At the r²SCAN+rVV10 level, SnFeAs (space group #164) shows an average volume per atom of 19.4 Å^3/atom.
At the r²SCAN+rVV10 level, RhAl2Se5 (space group #12) shows an average volume per atom of 21.8 Å^3/atom.
According to DFT-r2SCAN, AgMoSi2 (space group #129) (NM calculation) has an average volume per atom of 14.6 Å^3/atom.
According to DFT-r2SCAN, Cr5B (space group #119) has an average volume per atom of 11.3 Å^3/atom.
At the DFT-r2SCAN level, V3LaSb4 (space group #8) shows an average volume per atom of 22.2 Å^3/atom.
In the lab, PbF2 (Fm-3m) shows a volume of 17.38 Å³/atom (diffraction). According to DFT-r2SCAN, PbF2 (space group #139) has an average volume per atom of 14.6 Å^3/atom.
According to DFT-r2SCAN, Sn2W3 (space group #63) (NM calculation) has an average volume per atom of 20.6 Å^3/atom.
At the DFT-r2SCAN level, BaMgPF (space group P4/nmm) shows an average volume per atom of 22.2 Å^3/atom.
At the r²SCAN+rVV10 level, Be2ZnS3 (space group #139) shows an average volume per atom of 17.3 Å^3/atom.
According to DFT-r2SCAN, Sr5As2S2 (space group #26) has an average volume per atom of 30.3 Å^3/atom.
According to DFT-r2SCAN, Mg3GePo4 (space group #221) has an average volume per atom of 28.9 Å^3/atom.
At the r²SCAN+rVV10 level, CuMgNiCoSe4 (space group R3m) shows an average volume per atom of 17.6 Å^3/atom.
According to DFT-r2SCAN, NiCuF8 (space group #15) has an average volume per atom of 11.2 Å^3/atom.
At the DFT-r2SCAN level, Cu2MnCr2WSr3 (space group #164) shows an average volume per atom of 26.4 Å^3/atom.
At the r²SCAN+rVV10 level, YAl3Se6 (space group P1) shows an average volume per atom of 25.9 Å^3/atom.
At the r²SCAN+rVV10 level, CuCF6 (space group #12) shows an average volume per atom of 12.9 Å^3/atom.